Within DFT (r2SCAN), BaMg2N4U (Fmm2) is found to have a calculated band gap of 1.22 eV.
Within DFT (r2SCAN), the (001) surface plane of Ba2Cu2S3 (C2/m) is found to have a surface energy γ of 0.37 J m⁻².
Sr3CaO4 (Pm-3m) was studied in r2SCAN+rVV10, where its E_f equals -3.06 eV atom⁻¹.
Within DFT (r2SCAN), PPtYb (P-6m2) is found to have a volume per atom of 19.1 Å^3/atom.
Within DFT (r2SCAN), the (010) surface plane of Cd4OS3 (Pmn2_1) is found to have a surface energy γ of 0.48 J m⁻².
Rb2TeSe4 (C2/m) was studied in r2SCAN+rVV10, where its volume per atom equals 31.9 Å^3/atom.
Within DFT (r2SCAN), CuScSi (P-62m) is found to have an rms Fermi velocity of 4.06 10⁵ m/s, a Drude plasma frequency for E ∥ a of 1.78 eV, a plasma frequency along the b axis of 1.78 eV and a plasma frequency along the c axis of 2.74 eV.
Within G0W0 with spin-orbit coupling, CdZnSeS (R3m) is found to have a calculated band gap of 1.85 eV. Experiment gives Cd0.5Zn0.5S0.5Se0.5 (wurtzite, P63mc) a band gap of 2.45 eV (film, 300 K, optical transmission).
The (111) surface plane of GeLiMgNa (F-43m) was studied in r2SCAN+rVV10 (remark: may be polar), where its surface energy γ equals 0.64 J m⁻².
OsP4 (osmium tetraphosphide) (C222_1) was studied in DFT (r2SCAN), where its ρ equals 6.67 g cm⁻³, its energy relative to competing phases equals 35 meV per atom and its cohesive energy of the solid equals 4.76 eV atom⁻¹. As measured, OsP4 (r (CdP4 type), P21/c) has a density of 6.78 g/cm³ (298 K, X-ray density).
The (101) surface plane of Na4PbO4 (sodium orthoplumbate) (P-1) was studied in DFT (r2SCAN), where its ionisation energy equals 4.75 eV.
InB3O6 (C2) was studied in G0W0 with spin-orbit coupling, where its calculated band gap equals 6.73 eV.
Within DFT (r2SCAN), thortveitite-type indium germanate (C2/m) is found to have a bulk modulus of 150 GPa.
BaZnO2 (barium zincate) (P3_121) was studied in DFT (r2SCAN), where its ρ equals 5.80 g cm⁻³, its energy relative to competing phases equals -11 meV per atom and its cohesive energy of the solid equals 4.56 eV atom⁻¹.
CaAl2Ge2 (P-3m1) was studied in vdW-DF-cx, where its total magnetic moment per atom equals 0.00 μB/atom.
Ti2NbO (Cmmm) was studied in anisotropic Eliashberg theory in r2SCAN, where its superconducting transition temperature from anisotropic Eliashberg theory with the r2SCAN functional equals 0.0 K.
AgIn3P2Se2 (P-4m2) was studied in r2SCAN+rVV10, Reuss's bound at 300 K, where its Reuss bulk modulus K_R at 300 K (r2SCAN) equals 60.9 GPa.
Within isotropic Eliashberg theory in r2SCAN, W2B (ditungsten boride) (I4/m) is found to have a T_c obtained from the isotropic Eliashberg equations with the r²SCAN functional of 5.5 K. When W2B (I4/mcm) is measured, the superconducting temperature is 3.1 K.
ScPO4 (scandium phosphate) (C222_1) was studied in hybrid DFT (HSE06), where its calculated direct band gap equals 6.72 eV.
SrYF5 (C2/c) was studied in BSE on r2SCAN, where its linear dichroism in F K-edge XAS equals 1.06 Mb and its redshift of the first fluorine K-edge peak from the conduction band onset by the Bethe-Salpeter equation equals 2.6 eV.
Sr2Ta2O7 (C2/m) was studied in DFT (r2SCAN), where its ρ equals 5.50 g cm⁻³, its energy relative to competing phases equals 109 meV per atom and its cohesive energy of the solid equals 6.80 eV atom⁻¹.
CuInSe4Sn (I-4) was studied in r2SCAN, Reuss's bound at 300 K, where its Reuss bulk modulus K_R at 300 K (r2SCAN) equals 31.6 GPa.
Within PBEsol, from the optical spectrum, Ge3Li2Sr2 (Cmcm) (wavelength: 633, thickness: 10) is found to have a conduction-electron plasma energy of 2.65 eV.
Ni (Fm-3m) was studied in r2SCAN, with independent particles, where its film k at 365 nm equals 3.03 and its refractive index n of the film at 365 nm equals 1.35.